trigonal Te (space group P3$_1$21, #152), +3% shear strain between [0001] and [1-100] by optB88-vdW (remark: without LO-TO splitting) -> top zone-centre optical mode 128 1/cm [observed: unstrained Te (trigonal, P3121): highest zone-centre phonon = 140 cm⁻¹ (300 K, Raman scattering)]
cubic GaCa$_3$O (space group Pm$\bar{3}$m, #221) by r²SCAN (remark: without LO-TO splitting) -> top zone-centre optical mode 306 1/cm
rhombohedral AgNO$_3$ (space group R3c, #161) by PBEsol (remark: without LO-TO splitting) -> top zone-centre optical mode 1308 1/cm
trigonal LaCaNaCl$_6$ (space group P3, #143) by HISS (remark: without LO-TO splitting) -> top zone-centre optical mode 243 1/cm
tetragonal Al$_4$Ta$_2$Zr (space group I4/mmm, #139) by HSE06 (remark: without LO-TO splitting) -> top zone-centre optical mode 434 1/cm
tetragonal Mn$_4$Mg$_4$Si$_3$Ge (space group I4mm, #107), +1.5% uniaxial strain along [110] by PET-OMat-S (machine-learned potential) (remark: not the ground state; without LO-TO splitting) -> top zone-centre optical mode 357 1/cm
monoclinic NbTaAs$_4$ (space group Cm, #8), +1.5% uniaxial strain along [001] by GAM (remark: without LO-TO splitting) -> top zone-centre optical mode 270 1/cm
L21 InCu$_2$Y by PET-OMAD-S (machine-learned potential) (remark: without LO-TO splitting) -> top zone-centre optical mode 191 1/cm
Rb2Li4PSb (space group Pmm2) by HISS+SOC (remark: without LO-TO splitting) -> top zone-centre optical mode 462 1/cm
Y2In (space group P63/mmc), +2.4% uniaxial strain along [1-100], other dimensions held by r²SCAN (remark: without LO-TO splitting) -> top zone-centre optical mode 161 1/cm
tetragonal AlPd$_2$Pt (space group P4/mmm, #123) by r²SCAN (remark: without LO-TO splitting) -> top zone-centre optical mode 233 1/cm
tetragonal PtLaAs (space group I4$_1$md, #109), -1.5% biaxial strain in the (110) plane by HSE06 (remark: without LO-TO splitting) -> top zone-centre optical mode 246 1/cm
trigonal ZnPd$_2$Mg$_6$ (space group P$\bar{3}$m1, #164) by PET-MAD-S 1.6 (machine-learned potential) (remark: without LO-TO splitting) -> top zone-centre optical mode 315 1/cm
Nb₄MoCN₄ (space group #156) by MACE-MPA-0 (machine-learned potential) (remark: without LO-TO splitting) -> top zone-centre optical mode 573 1/cm
rhombohedral Al$_3$Ga$_2$P$_3$Sb$_2$ (space group R3m, #160), on the lattice of Ga2Al3P3As2 by r²SCAN (remark: without LO-TO splitting) -> top zone-centre optical mode 485 1/cm
tetragonal Ca$_2$SbH (space group P4/nmm, #129) by PET-MAD-S 1.6 (machine-learned potential) (remark: without LO-TO splitting) -> top zone-centre optical mode 1020 1/cm
monoclinic Al$_3$Mo$_2$ (space group C2/m, #12) by SevenNet-l3i5 (machine-learned potential) (remark: doubtful: it relaxed to a cell whose proportions differ from the given one's by over 8%; without LO-TO splitting) -> top zone-centre optical mode 309 1/cm
AgAlSiO4 (space group I-4) by PET-OMAD-S (machine-learned potential) (remark: without LO-TO splitting) -> top zone-centre optical mode 928 1/cm
monoclinic BaGeS$_2$ (space group Pm, #6) by PBEsol (remark: without LO-TO splitting) -> top zone-centre optical mode 344 1/cm
Zr₂SSeTe₂ (space group #156), under 1.5 GPa pressure by rVV10 (remark: without LO-TO splitting) -> top zone-centre optical mode 280 1/cm
rhombohedral RhNaSe$_2$ (space group R$\bar{3}$m, #166) by MACE-MPA-0 (machine-learned potential) (remark: without LO-TO splitting) -> top zone-centre optical mode 193 1/cm
tetragonal SnZr$_2$Zn (space group I4/mmm, #139) by HSE06 (remark: without LO-TO splitting) -> top zone-centre optical mode 224 1/cm
Ba2CoAuN (space group P4/mmm) by PBEsol (remark: without LO-TO splitting) -> top zone-centre optical mode 806 1/cm
monoclinic RaS$_2$ (space group C2/c, #15), -1.6% biaxial strain in the (001) plane by HSE06 (remark: without LO-TO splitting) -> top zone-centre optical mode 493 1/cm